HfZr2TiO8 (#82), Sb on the Ti site, 1 out of 4; HSEsol; computed largest eigenvalue gap in the neighborhood of the Fermi level: 2.857 eV; computed ε(lowest unoccupied) − ε(highest occupied): 1.079 eV; net spin magnetisation per cell: 1 Bohr magnetons; highest spin magnetic moment among all atomic sites: 0.252 Bohr magnetons
Sc2AlN3 (#164); r²SCANh; computed largest eigenvalue gap in the neighborhood of the Fermi level: 1.366 eV; computed ε(lowest unoccupied) − ε(highest occupied): 1.366 eV
ordered GeS0.5Se0.5 (#31), neutral S on the Se site, +2.4% biaxial epitaxial strain on (010) (ordered-phase indexing), 32-atom simulation cell; optB88-vdW; computed largest eigenvalue gap in the neighborhood of the Fermi level: 1.191 eV; computed ε(lowest unoccupied) − ε(highest occupied): 1.191 eV; vs expt.: undoped GeS0.5Se0.5 (alloy, Pnma): band gap = 1.28 eV (optical absorption)
Hg2ZnS2Se (#156), neutral missing Se atom, 24-atom supercell; LAK; computed largest eigenvalue gap in the neighborhood of the Fermi level: 0.770 eV; computed ε(lowest unoccupied) − ε(highest occupied): 0.770 eV
InAl3N4 (Pm), neutral Al-on-In antisite, 32-atom cell; HSE06 hybrid DFT; computed largest eigenvalue gap in the neighborhood of the Fermi level: 3.559 eV; computed ε(lowest unoccupied) − ε(highest occupied): 3.559 eV
Ga5AlAs6 (P1), neutral Al-on-Ga antisite (site 3 of 5), 24-atom cell; HSE06@PBE; computed largest eigenvalue gap in the neighborhood of the Fermi level: 1.476 eV; computed ε(lowest unoccupied) − ε(highest occupied): 1.476 eV
GeSi2N4 (Imma), neutral Ge vacancy, 28-atom cell; GGA-PBEsol (remark: doubtful: the moment doesn't fit the electron count, so bands are partly filled on this k-mesh); computed largest eigenvalue gap in the neighborhood of the Fermi level: 1.352 eV; computed ε(lowest unoccupied) − ε(highest occupied): 0.000 eV
AlCl3 (#167), neutral native Al interstitial, 32-atom supercell; GGA-PBEsol; computed largest eigenvalue gap in the neighborhood of the Fermi level: 1.737 eV; computed ε(lowest unoccupied) − ε(highest occupied): 0.000 eV
Cs2MnNiI6 (#164), neutral missing Cs atom, 30-atom supercell; B3LYP (remark: doubtful); computed largest eigenvalue gap in the neighborhood of the Fermi level: 1.727 eV
FeAs2 (Pnnm), neutral Fe vacancy, 24-atom cell; PBE0; computed largest eigenvalue gap in the neighborhood of the Fermi level: 0.682 eV; computed ε(lowest unoccupied) − ε(highest occupied): 0.682 eV; vs expt.: undoped FeAs2 (marcasite, Pnnm): band gap = 0.2 eV
MnS (#119), neutral native S interstitial, 32-atom supercell; revPBE; computed largest eigenvalue gap in the neighborhood of the Fermi level: 0.264 eV; computed ε(lowest unoccupied) − ε(highest occupied): 0.000 eV
ScGaAlN3 (#107), (001) biaxial strain, ε_∥ = -2%; revTPSS; computed largest eigenvalue gap in the neighborhood of the Fermi level: 0.745 eV; computed ε(lowest unoccupied) − ε(highest occupied): 0.745 eV
ordered MgTe0.25Se0.75 (#215), Bi on the Se site, 1 out of 12; r²SCAN0; computed largest eigenvalue gap in the neighborhood of the Fermi level: 1.593 eV; computed ε(lowest unoccupied) − ε(highest occupied): 0.000 eV; net spin magnetisation per cell: 1 Bohr magnetons; highest spin magnetic moment among all atomic sites: 0.494 Bohr magnetons
ScBiSb2Te6, Pb on the Sb site (site 1 of 2) in a sheet, 1 out of 4; WC; computed largest eigenvalue gap in the neighborhood of the Fermi level: 0.818 eV; computed ε(lowest unoccupied) − ε(highest occupied): 0.000 eV
ordered W0.8Mo0.2S2 (#8), neutral H in an interstitial position, 30-atom supercell; DFT-LDA; computed largest eigenvalue gap in the neighborhood of the Fermi level: 0.738 eV; computed ε(lowest unoccupied) − ε(highest occupied): 0.000 eV
zinc-blende ZnO, neutral missing Zn atom, 32-atom supercell; GGA-PBE (remark: doubtful: the moment doesn't fit the electron count, so bands are partly filled on this k-mesh); computed largest eigenvalue gap in the neighborhood of the Fermi level: 0.888 eV; computed ε(lowest unoccupied) − ε(highest occupied): 0.000 eV; vs expt.: undoped ZnO (zinc blende, F-43m): band gap = 3.27 eV
GeTi3O8 (#21), N on the O site (site 1 of 3), doped with 4.17% nitrogen; PBE0 (remark: doubtful); computed largest eigenvalue gap in the neighborhood of the Fermi level: 3.010 eV
NbOI2 (#1), neutral missing O atom, 32-atom supercell; DFT-LDA (remark: doubtful); computed largest eigenvalue gap in the neighborhood of the Fermi level: 0.576 eV; vs expt.: NbOI2 (C2): optical gap = 1.74 eV (nanostructure, 100 nm, optical absorption)
alpha-PbO (#129), (001) biaxial strain, ε_∥ = -1.5%; rev-vdW-DF2; computed largest eigenvalue gap in the neighborhood of the Fermi level: 1.226 eV; computed ε(lowest unoccupied) − ε(highest occupied): 1.226 eV; vs expt.: unstrained PbO (tetragonal alpha-PbO (litharge), P4/nmm): band gap = 1.8 eV (single crystal, reflectivity)
ordered Sn0.25Si0.75C (#215), Ga on the Sn site, 1 out of 8; HSE06+D3(BJ); computed largest eigenvalue gap in the neighborhood of the Fermi level: 2.110 eV; computed ε(lowest unoccupied) − ε(highest occupied): 0.056 eV; highest spin magnetic moment among all atomic sites: 0.045 Bohr magnetons
SnGeSiN4 (Pm); HSEsol; computed largest eigenvalue gap in the neighborhood of the Fermi level: 2.857 eV; computed ε(lowest unoccupied) − ε(highest occupied): 2.857 eV
LiNaAg2O2 (#15), neutral Ag on the Na site, 24-atom supercell; HSE06@PBE; computed largest eigenvalue gap in the neighborhood of the Fermi level: 1.942 eV; computed ε(lowest unoccupied) − ε(highest occupied): 1.942 eV
InGa2N3 (#156), neutral missing In atom (site 2 of 2), 36-atom supercell; PBE0 (remark: doubtful: the step to a band edge, which was taken from another method's bands, may not hold here); computed largest eigenvalue gap in the neighborhood of the Fermi level: 1.107 eV; computed ε(lowest unoccupied) − ε(highest occupied): 1.107 eV
ordered SnS1.5Se0.5 (#1), Nb on the Sn site (site 3 of 4), 1 out of 8; PBE0; computed largest eigenvalue gap in the neighborhood of the Fermi level: 0.446 eV; computed ε(lowest unoccupied) − ε(highest occupied): 0.000 eV